Computed values

- W2Mo2SeTe7 (Pm): PBE+D3(BJ) mean density of states in a window of roughly ±0.4 eV centred on E_F 0.339 states/eV per atom
- AgCuAl3 (P3m1, No. 156), (0001) biaxial strain, ε_∥ = -2.4%, ε_⊥ = 0: PBEsol mean density of states in a window of roughly ±0.4 eV centred on E_F 0.262 states/eV per atom, strain energy 14.76 meV/atom, average in-plane stress (σ_xx + σ_yy)/2 (tensile > 0) -6.512 GPa
- Al8C3Si3 (Cm, No. 8), biaxially strained by -2% in the (001) plane: RPBE mean density of states in a window of roughly ±0.4 eV centred on E_F 0.192 states/eV per atom
- Ge4S5Te3 (Cm, No. 8), constrained to the Sn4S5Te3 lattice: PBE+SOC mean density of states in a window of roughly ±0.4 eV centred on E_F 0.316 states/eV per atom
- Ti3B2Si (P63/mmc), +0.8% biaxial strain in the (0001) plane: r2SCAN mean density of states in a window of roughly ±0.4 eV centred on E_F 0.541 states/eV per atom
- TiPt3S6Se2 (P3m1): vdW-DF mean density of states in a window of roughly ±0.4 eV centred on E_F 0.216 states/eV per atom
- Mn3Fe8Co (R32, No. 155): r2SCAN+rVV10 mean density of states in a window of roughly ±0.4 eV centred on E_F 1.219 states/eV per atom
- gallium (Ga), two-dimensional (2D) nanosheet: r2SCAN mean density of states in a window of roughly ±0.4 eV centred on E_F 0.376 states/eV per atom, largest normal-mode wavenumber at the simulation cell's Brillouin-zone center 204.3 cm^-1
- Ru2CoSn (Pm-3m, No. 221): PBEsol mean density of states in a window of roughly ±0.4 eV centred on E_F 1.276 states/eV per atom, spin polarisation of the electronic states near the Fermi level -23.45 %, highest spin magnetic moment among all atomic sites 2.021 Bohr magnetons, energy relative to the ordered Fm-3m structure 37.20 meV/atom
- Co (Fm-3m), spins ferromagnetic: PBE mean density of states in a window of roughly ±0.4 eV centred on E_F 1.116 states/eV per atom, spin polarisation of the electronic states near the Fermi level -62.17 %, highest spin magnetic moment among all atomic sites 1.680 Bohr magnetons [experiment: Co (cubic close-packed (fcc), nanocrystalline, Fm-3m): ordered moment 1.8 μB (film, 21.6 nm, for Co, 300 K, SQUID magnetometry)]
- Ca3ZnCu2O6 (P2/m, No. 10), constrained to the Ca3CdCu2O6 lattice: LDA mean density of states in a window of roughly ±0.4 eV centred on E_F 0.157 states/eV per atom
- Hf2TaNbN4 (P3m1, No. 156), P3m1 ordered phase, 20% dissimilar pairs: r2SCAN mean density of states in a window of roughly ±0.4 eV centred on E_F 0.232 states/eV per atom